Simulation summary

BaInIO₆ (space group P312, no. 149) by r²SCAN -> volume 16.2 Å³/atom
SrMn₅As₃ (space group Cmcm, no. 63) by r²SCAN -> volume 18.2 Å³/atom
C₆H₅ClIN (space group P2₁2₁2₁, no. 19) by r2SCAN+rVV10 -> volume 12.9 Å³/atom [experimental value: volume 13.17 Å³/atom (90 K, diffraction)]
Fr₃AuPo (space group P6₃/m, no. 176) by r2SCAN+rVV10 -> volume 49.7 Å³/atom
MoCr2Ni9 (space group P4/mmm) by r²SCAN -> volume 11.3 Å³/atom
L21 ErCu₂In by r²SCAN -> volume 17.4 Å³/atom [experimental value: volume 17.58 Å³/atom (diffraction)]
Tl2NbCl6 (space group I4/mmm) by r2SCAN+rVV10 -> volume 26.4 Å³/atom
Li3SmSb2 (space group P-3m1) by r²SCAN -> volume 21.9 Å³/atom
ScMg₂Pd₉ (space group P4/mmm, no. 123) by r²SCAN -> volume 15.4 Å³/atom
Sr₄EuCl₁₀ (space group I4/mmm, no. 139) by r2SCAN+rVV10 -> volume 27.9 Å³/atom
Ac4AsSe2S (space group P2/m) by r2SCAN+rVV10 -> volume 30.9 Å³/atom
C₁₅H₁₂N₂O₆ (space group P-1, no. 2) by r2SCAN+rVV10 -> volume 9.2 Å³/atom
Ce₂Ti₂SiO₉ (space group C2/m, no. 12) by r2SCAN+U -> volume 12.3 Å³/atom
TiV2N (space group P4/nmm) by r²SCAN -> volume 11.7 Å³/atom
ScTi₂Co₃ (space group P4/mmm, no. 123) by r²SCAN -> volume 14.1 Å³/atom
DyCo4B4 (space group P42/nmc) by r²SCAN -> volume 9.6 Å³/atom
Y₁₃Sc₃ (space group Amm2, no. 38) by r²SCAN -> volume 32.0 Å³/atom
Zn₇Ga₂ (space group P-31m, no. 162) by r²SCAN -> volume 15.1 Å³/atom
Cs₂VH₄F₁₀ (space group P2₁/c, no. 14) by r2SCAN+U -> volume 14.8 Å³/atom
MnZrI₆ (space group P-31c, no. 163) by r2SCAN+U+rVV10 -> volume 37.7 Å³/atom
Cs2TcI2Br4 (space group I4/mmm) by r2SCAN+rVV10 -> volume 36.0 Å³/atom
Hf₂TiNi₂Pd₂As₄ (space group Pm, no. 6) by r²SCAN -> volume 16.4 Å³/atom
FePdIrO₆ (space group P-31c, no. 163) by r2SCAN+U -> volume 10.4 Å³/atom
Y5ScAl3 (space group P-62m) by r²SCAN -> volume 25.8 Å³/atom
Rb₂Rh₂NpS₆ (space group C2/m, no. 12) by r²SCAN -> volume 24.1 Å³/atom
Au₂InGa (space group P2₁/m, no. 11) by r²SCAN -> volume 19.6 Å³/atom
AgCoI₄ (space group I-4, no. 82) by r2SCAN+U+rVV10 -> volume 35.2 Å³/atom
LiTlThCl₆ (space group P-31c, no. 163) by r2SCAN+rVV10 -> volume 30.3 Å³/atom
Tl2SrUS4 (space group P2/m) by r2SCAN+rVV10 -> volume 27.7 Å³/atom
Cu₂Te₂O₅Cl₂ (space group P-4, no. 81) by r²SCAN -> volume 17.0 Å³/atom [experimental value: volume 16.68 Å³/atom (diffraction)]
MnN₂F₄ (space group C2/m, no. 12) by r2SCAN+U+rVV10 -> volume 14.0 Å³/atom
BaRh3Si2 (space group P6/mmm) by r²SCAN -> volume 17.4 Å³/atom